Simulation summary

HSE06 gives Pd substituting for Pt (next to 6 Bi) in Pt₂Bi₃Te (space group P3̄) (site fraction 1/12) a ΔE_sub of 0.2 eV.

PBEsol gives a V₄W₅(100) slab (space group I4/mmm) (9.2 Å thick film) a DOS near EF (about ±0.2 eV) of 1.104 states/eV per atom, a spin polarization around the Fermi energy of 28.49 % and a largest on-site spin moment of 1.204 μ_B.

MS1 gives the (100) surface of Cu₂SnS₃ (dicopper tin trisulfide) (space group Cmc2₁) (5.7 Å thick film) a valence band maximum below the vacuum level of 5.4 eV. When Cu2SnS3 (Cc) is measured, the ionisation energy is 5.18 eV (powder, photoemission yield spectroscopy).

r2SCAN+rVV10 gives Ni substituting for Co (next to 8 Si) in MoCo₃Si₅ (space group I4̄m2) (site fraction 1/12) a DOS near EF (about ±0.4 eV) of 0.244 states/eV per atom.

PBEsol predicts that Co substituting for Cd in chalcopyrite CdGeP2 (space group I-42d) (1 in 10) has a total spin moment per cell of 2.926 μ_B and a largest on-site spin moment of 1.596 μ_B.

PBEsol gives Co2Cu5Al (space group R-3m) an E_f of 0.1 eV/atom.

r2SCAN predicts that the (11-20) surface of NaBeP (space group P63/mmc) (3.7 Å film) has a calculated band gap Eg of 2.4 eV.

HSE06+D3 predicts that a 2D form of ordered InSe₀.₇₅S₀.₂₅ (space group Pm) (2 monolayers) has an average nearest-neighbor distance of 2.600 Å, an out-of-plane distance between the outermost atoms of 13.94 Å and an average interlayer distance d of 8.559 Å.

HSE06 gives a (110) film of Mg3PdZn (about 9 Å thick (on the ordered crystal's own axes), with Cd for the outermost Mg) a DOS near EF (about ±0.2 eV) of 0.373 states/eV per atom.

r2SCAN predicts that a neutral missing Ga atom (next to 3 Ga, 2 Pt and 4 Zr) in ZrPtGa₂ (space group Pnma) (32-atom host supercell) has an average outward displacement of the defect's nearest neighbors of -0.097 Å and a largest displacement magnitude among host-lattice atoms of 0.160 Å.

PBEsol gives a thin (100)-oriented layer of MgAgCu₂ (approximately 10 Å in thickness, {110}-oriented with respect to the parent tetragonal axes) a DOS near EF (about ±0.2 eV) of 0.427 states/eV per atom.

N12 predicts that a Pd₄Ni₂Ge₂Si(010) slab (space group Amm2) (21.7 Å thick film) has a DOS near EF (about ±0.2 eV) of 0.299 states/eV per atom.

r2SCAN gives Cu substituting for Cd in NaCdSb (space group P4/nmm) (1 in 8) a unit-cell edge length a of 4.569 Å, a lattice constant c of 7.692 Å, an average of the 12 shortest interatomic distances from the doping site of 3.162 Å and an atomic volume change ΔΩ/Ω0 of -2.995 %.

PBEsol predicts that Li substituting for Cu (site 3 of 8) in PdCu₁₉ (space group P4/mmm) (dopant: Li, 2.63%) has a DOS near EF (about ±0.4 eV) of 0.311 states/eV per atom.

HISS predicts that Pd₇AlGe₂ (space group I4/mmm) has a DOS near EF (about ±0.2 eV) of 0.228 states/eV per atom.

r2SCAN gives Rb₂Cu₂ZrS₄ (space group P1̄) a unit-cell edge length a of 3.834 Å, a lattice parameter b of 7.269 Å and a lattice constant c of 7.735 Å.

r2SCAN gives B substituting for C (site 2 of 2) in barytocalcite Ba₀.₅Ca₀.₅CO₃ (site fraction 1/8) a total spin moment per cell of 1 μ_B and a largest on-site spin moment of 0.388 μ_B.

MACE-MPA-0 (machine-learned potential) gives a Nb₂IrCo₃(101̄0) slab (space group P6₃/mmc) (12.3 Å thick film) a surface energy γ of 2.3 J/m2.

PET-MAD-S 1.6 (machine-learned potential) predicts that W substituting for Sc (3-fold site) in Sc₃C₂Sb (space group P6₃/mmc) (site fraction 1/18) has a ΔE_sub of 0.2 eV.

PBEsol predicts that PdNiSn₄ (space group P2₁/c) has an average volume per atom of 21 Å3/atom.

PBEsol gives O substituting for F in AgF₃ (silver trifluoride) (space group Im3̄) (site fraction 1/24) a ΔE_sub of 2.7 eV.

TM gives Li₂BaCd₂Ge₂ (space group R3̄m) a DOS near EF (about ±0.2 eV) of 0.252 states/eV per atom.

r2SCAN predicts that TiPdAu (space group I4mm) has an average volume per atom of 16 Å3/atom.

SevenNet-l3i5 (machine-learned potential) gives HfAu₅ (space group Cmmm) a polycrystalline shear modulus in the Voigt-Reuss-Hill approximation of 13.26 GPa, a polycrystalline Young's modulus (Hill) of 38.56 GPa, a polycrystalline Poisson's ratio ν (Hill average) of 0.454, a polycrystalline longitudinal sound velocity of 2.993 km s⁻¹, a transverse acoustic velocity vT in polycrystalline form of 0.871 km s⁻¹ and a Debye temperature derived from elastic moduli of 112.0 K.

PBEsol predicts that YGa6 (space group P4/nbm) has a DOS near EF (about ±0.4 eV) of 0.205 states/eV per atom.

HSE06 predicts that a Ni₂Cu₁₃(010) slab (space group P1̄) (10.7 Å thick film) (remark: doubtful: it includes the strain energy of another functional's geometry) has a surface energy γ of 1.6 J/m2.

HSE06 gives Zr2FeSi2 (space group C2/m) a DOS near EF (about ±0.2 eV) of 0.321 states/eV per atom.

r2SCAN gives neutral interstitial Sr in SrCuTeO₆ (space group P312) (27-atom host supercell) a largest displacement magnitude among host-lattice atoms of 0.376 Å.

optB88-vdW predicts that In₂Ga₄Te₃SSe₂ (space group Cm) has a CBM effective mass of 0.26 mₑ.

HSE06 gives ordered Ba₀.₇₅Ca₀.₂₅Te₀.₇₅Se₀.₂₅ (space group Amm2) an average volume per atom of 39 Å3/atom.

r2SCAN gives a TiMnSb(100) slab (space group Pnma) (13.4 Å thick film) (remark: doubtful) a work function φ of 3.7 eV.

HSE06 predicts that a neutral missing Sn atom (site 4 of 8) in Au₃Cu₄InSn₈ (space group P3m1) (supercell size: 48 atoms, reference: pure elements) (remark: doubtful: it includes the strain energy of another functional's geometry) has a formation energy E_f of 1.3 eV.